Computed values

- permingeatite (Cu3SbSe4): SCAN isotropic modulus of rigidity 23.3 GPa, polycrystalline elastic modulus E 62.4 GPa, isotropic Poisson's ratio 0.342, C11 86.6 GPa, C12 56.0 GPa, C13 55.8 GPa; vs expt.: shear modulus = 19 GPa (298 K), Young's modulus = 53 GPa (298 K), Poisson's ratio = 0.3 (polycrystal, 96.6% dense, 295 K, from measured sound velocities)
- AlB2-type ZrB2: DFT-r2SCAN isotropic modulus of rigidity 238 GPa, polycrystalline elastic modulus E 538 GPa, isotropic Poisson's ratio 0.132, C11 577 GPa, C12 55.4 GPa, C13 122 GPa; vs expt.: shear modulus = 231.7 GPa (single crystal, 300 K, rectangular parallelepiped resonance), Young's modulus = 503 GPa (hexagonal), Poisson's ratio = 0.144 (AlB2 type), C11 = 567.8 GPa (single crystal, 300 K), C12 = 57 GPa (hexagonal), C13 = 121 GPa (hexagonal)
- α-NiS: rev-vdW-DF2 isotropic modulus of rigidity 18.8 GPa, polycrystalline elastic modulus E 53.9 GPa, isotropic Poisson's ratio 0.437, C11 182 GPa, C12 144 GPa, C13 104 GPa
- L12 ZrRh3 (Pm-3m): r2SCAN+D3 isotropic modulus of rigidity 126 GPa, polycrystalline elastic modulus E 322 GPa, isotropic Poisson's ratio 0.275, C11 358 GPa, C12 179 GPa, C13 179 GPa
- hcp Hf (P63/mmc): rev-vdW-DF2 isotropic modulus of rigidity 55.0 GPa, polycrystalline elastic modulus E 142 GPa, isotropic Poisson's ratio 0.291, C11 187 GPa, C12 74.2 GPa, C13 74.0 GPa; vs expt.: shear modulus = 54.2 GPa (hcp, 293 K), Young's modulus = 138 GPa (hcp), Poisson's ratio = 0.26 (hcp, 298 K), C11 = 181 GPa (hcp, single crystal), C12 = 77.2 GPa (hcp, single crystal, 298 K, contains 4.1 mass% Zr), C13 = 66.1 GPa (single crystal, 298 K)
- hashemite (BaCrO4): r2SCAN+rVV10 isotropic modulus of rigidity 17.3 GPa, polycrystalline elastic modulus E 47.3 GPa, isotropic Poisson's ratio 0.368, C11 100 GPa, C12 54.7 GPa, C13 39.1 GPa
- antifluorite Li2O: r2SCAN+D3 isotropic modulus of rigidity 81.1 GPa, polycrystalline elastic modulus E 188 GPa, isotropic Poisson's ratio 0.160, C11 228 GPa, C12 24.7 GPa, C13 24.7 GPa; vs expt.: Young's modulus = 140 GPa (ceramic), C11 = 202 GPa (300 K, inelastic neutron scattering), C12 = 25 GPa
- dioptase (CuSiO3·H2O): SCAN isotropic modulus of rigidity 44.9 GPa, polycrystalline elastic modulus E 117 GPa, isotropic Poisson's ratio 0.307, C11 161 GPa, C12 74.7 GPa, C13 64.2 GPa
- B1 LiBr: BEEF-vdW isotropic modulus of rigidity 16.9 GPa, polycrystalline elastic modulus E 41.9 GPa, isotropic Poisson's ratio 0.239, C11 43.8 GPa, C12 18.2 GPa, C13 18.2 GPa; vs expt.: shear modulus = 15.02 GPa (NaCl structure, polycrystal, 298 K, Voigt-Reuss-Hill average of single-crystal constants, from single-crystal elastic constants), Young's modulus = 37.67 GPa (NaCl structure, polycrystal, 298 K, Voigt-Reuss-Hill average of single-crystal constants, from single-crystal elastic constants), Poisson's ratio = 0.256 (298 K, isotropic value quoted from compiled elastic data), C11 = 39.4 GPa (rocksalt), C12 = 18.7 GPa (300 K)
- eulytite (Bi4Si3O12): vdW-DF-cx isotropic modulus of rigidity 53.7 GPa, polycrystalline elastic modulus E 127 GPa, isotropic Poisson's ratio 0.188, C11 146 GPa, C12 28.9 GPa, C13 28.9 GPa
- hcp Sc: r2SCAN0 isotropic modulus of rigidity 46.0 GPa, polycrystalline elastic modulus E 111 GPa, isotropic Poisson's ratio 0.202, C11 126 GPa, C12 44.0 GPa, C13 16.6 GPa; vs expt.: shear modulus = 29.1 GPa (hexagonal), Young's modulus = 74.4 GPa (hexagonal), Poisson's ratio = 0.27 (polycrystal, 298 K), C11 = 99.3 GPa (single crystal), C12 = 44.8 GPa (single crystal, 300 K), C13 = 29.4 GPa (295 K, measured values compiled by Hearmon)
- Cs2 O12 Te1 W3 (P63): DFT-PBEsol isotropic modulus of rigidity 28.0 GPa, polycrystalline elastic modulus E 71.8 GPa, isotropic Poisson's ratio 0.283, C11 159 GPa, C12 60.9 GPa, C13 28.5 GPa
- brucite Mg(OH)2 (P-3m1): DFT (LDA) isotropic modulus of rigidity 51.1 GPa, polycrystalline elastic modulus E 124 GPa, isotropic Poisson's ratio 0.214, C11 186 GPa, C12 54.4 GPa, C13 22.9 GPa; vs expt.: shear modulus = 35.8 GPa (Brillouin elastic constants), C11 = 156.7 GPa (brucite, trigonal, single crystal, 300 K, Brillouin scattering), C12 = 44.4 GPa (brucite (CdI2-type, trigonal), single crystal, 300 K, Brillouin spectroscopy), C13 = 12 GPa (brucite, trigonal, single crystal, 300 K, Brillouin scattering)
- Pd (Fm-3m): vdW-DF2 isotropic modulus of rigidity 31.0 GPa, polycrystalline elastic modulus E 85.5 GPa, isotropic Poisson's ratio 0.379, C11 143 GPa, C12 106 GPa, C13 106 GPa; vs expt.: shear modulus = 43.5 GPa (fcc), Young's modulus = 121 GPa (isotropic mean value), Poisson's ratio = 0.39 (fcc, 298 K, annealed), C11 = 234.1 GPa (fcc, 0 K), C12 = 176 GPa (fcc, 298 K)
- Ti2InC MAX phase: optB88-vdW isotropic modulus of rigidity 96.7 GPa, polycrystalline elastic modulus E 233 GPa, isotropic Poisson's ratio 0.203, C11 283 GPa, C12 68.7 GPa, C13 57.0 GPa
- NaVSi2O6 (C2/c): DFT-HSE06 isotropic modulus of rigidity 70.2 GPa, polycrystalline elastic modulus E 176 GPa, isotropic Poisson's ratio 0.257, C11 222 GPa, C12 88.4 GPa, C13 54.9 GPa
- rhombohedral Bi: revPBE+D3 isotropic modulus of rigidity 21.5 GPa, polycrystalline elastic modulus E 55.3 GPa, isotropic Poisson's ratio 0.286, C11 87.4 GPa, C12 24.7 GPa, C13 31.0 GPa; vs expt.: shear modulus = 12.2 GPa (polycrystal, 298 K), Young's modulus = 32 GPa (rhombohedral), Poisson's ratio = 0.33 (polycrystal, 295 K), C11 = 63.5 GPa (single crystal, 301 K, adiabatic), C12 = 24.9 GPa (trigonal, single crystal, 298 K, adiabatic), C13 = 24.5 GPa (single crystal, 301 K, adiabatic)
- zinc-blende HgSe (F-43m): optB88-vdW isotropic modulus of rigidity 11.4 GPa, polycrystalline elastic modulus E 31.4 GPa, isotropic Poisson's ratio 0.383, C11 52.2 GPa, C12 40.9 GPa, C13 40.9 GPa; vs expt.: shear modulus = 14.8 GPa (isotropic average of measured elastic constants), Poisson's ratio = 0.361 (isotropic average of measured elastic constants), C11 = 62.2 GPa (zinc blende, 292 K, ultrasound), C12 = 43.1 GPa (at 300 K, by pulse-echo sound-velocity measurements)
- LaRu4P12 (Im-3): vdW-DF-cx isotropic modulus of rigidity 104 GPa, polycrystalline elastic modulus E 260 GPa, isotropic Poisson's ratio 0.251, C11 311 GPa, C12 106 GPa, C13 106 GPa
- PdCrO2 delafossite: vdW-DF2 isotropic modulus of rigidity 63.6 GPa, polycrystalline elastic modulus E 167 GPa, isotropic Poisson's ratio 0.315, C11 218 GPa, C12 84.2 GPa, C13 103 GPa
- Ca3 Fe2 O12 Si3 (Ia-3d): LAK isotropic modulus of rigidity 86.1 GPa, polycrystalline elastic modulus E 217 GPa, isotropic Poisson's ratio 0.260, C11 278 GPa, C12 87.4 GPa, C13 87.4 GPa; vs expt.: shear modulus = 90 GPa (andradite, garnet, single crystal, 298 K, 96 mol% andradite), C11 = 289 GPa (andradite, garnet, single crystal, 298 K, 96 mol% andradite), C12 = 92 GPa (andradite, garnet, single crystal, 298 K, 96 mol% andradite)
- rock-salt KF: revPBE+D3 isotropic modulus of rigidity 16.4 GPa, polycrystalline elastic modulus E 41.3 GPa, isotropic Poisson's ratio 0.256, C11 62.3 GPa, C12 11.1 GPa, C13 11.1 GPa; vs expt.: shear modulus = 16.4 GPa, Young's modulus = 41 GPa, Poisson's ratio = 0.28, C11 = 64.9 GPa (cubic, single crystal, 295 K), C12 = 15.2 GPa (single crystal, 300 K)
- Ce1 In5 Rh1 (P4/mmm): r2SCAN+D4 isotropic modulus of rigidity 45.7 GPa, polycrystalline elastic modulus E 114 GPa, isotropic Poisson's ratio 0.252, C11 143 GPa, C12 37.8 GPa, C13 48.5 GPa; vs expt.: C11 = 146.7 GPa (tetragonal HoCoGa5 type, single crystal, 300 K, resonant ultrasound spectroscopy), C12 = 45.8 GPa (tetragonal HoCoGa5 type, single crystal, 300 K, resonant ultrasound spectroscopy), C13 = 54 GPa (tetragonal HoCoGa5 type, single crystal, 300 K, resonant ultrasound spectroscopy)
- orthorhombic perovskite SmScO3: HSE06+D3 isotropic modulus of rigidity 95.2 GPa, polycrystalline elastic modulus E 244 GPa, isotropic Poisson's ratio 0.283, C11 331 GPa, C12 127 GPa, C13 141 GPa
- rhombohedral perovskite PrAlO3: optB88-vdW isotropic modulus of rigidity 118 GPa, polycrystalline elastic modulus E 294 GPa, isotropic Poisson's ratio 0.246, C11 352 GPa, C12 128 GPa, C13 93.8 GPa
- Ti2AlC MAX phase: r2SCAN+rVV10 isotropic modulus of rigidity 125 GPa, polycrystalline elastic modulus E 294 GPa, isotropic Poisson's ratio 0.172, C11 329 GPa, C12 66.9 GPa, C13 63.8 GPa; vs expt.: shear modulus = 118 GPa (polycrystal, ultrasonic speeds of sound), Young's modulus = 278 GPa (polycrystal, resonant ultrasound spectroscopy), Poisson's ratio = 0.169 (300 K, resonant ultrasound spectroscopy)
- Cd2 O4 Si1 (Fddd): MS2 isotropic modulus of rigidity 43.1 GPa, polycrystalline elastic modulus E 116 GPa, isotropic Poisson's ratio 0.347, C11 189 GPa, C12 69.5 GPa, C13 134 GPa
- NaCaB5O6(OH)6·5H2O (P-1): optB86b-vdW isotropic modulus of rigidity 19.6 GPa, polycrystalline elastic modulus E 50.8 GPa, isotropic Poisson's ratio 0.295, C11 83.6 GPa, C12 19.8 GPa, C13 22.5 GPa
- Cl1 Fe1 O1 (Pmmn): DFT-r2SCAN isotropic modulus of rigidity 20.4 GPa, polycrystalline elastic modulus E 50.5 GPa, isotropic Poisson's ratio 0.236, C11 145 GPa, C12 52.1 GPa, C13 7.1 GPa
- BIBO (BiB3O6): DFT (LDA) isotropic modulus of rigidity 34.5 GPa, polycrystalline elastic modulus E 83.5 GPa, isotropic Poisson's ratio 0.212, C11 249 GPa, C12 63.7 GPa, C13 74.1 GPa
- wurtzite InN: DFT-PBEsol isotropic modulus of rigidity 54.2 GPa, polycrystalline elastic modulus E 143 GPa, isotropic Poisson's ratio 0.324, C11 215 GPa, C12 107 GPa, C13 88.9 GPa; vs expt.: C12 = 104 GPa (wurtzite, 300 K); InN (P63mc): C11 = 225 GPa (film, grazing-incidence inelastic x-ray scattering), C13 = 108 GPa (film, grazing-incidence inelastic x-ray scattering)
- chalcopyrite CuInSe2 (I-42d): BEEF-vdW isotropic modulus of rigidity 20.0 GPa, polycrystalline elastic modulus E 52.6 GPa, isotropic Poisson's ratio 0.319, C11 63.9 GPa, C12 40.3 GPa, C13 40.5 GPa; vs expt.: shear modulus = 21.81 GPa (polycrystal, 295 K, from pulse-echo speeds of sound), Young's modulus = 68.8 GPa (chalcopyrite, ultrasound), Poisson's ratio = 0.35 (polycrystal, 295 K, from pulse-echo speeds of sound)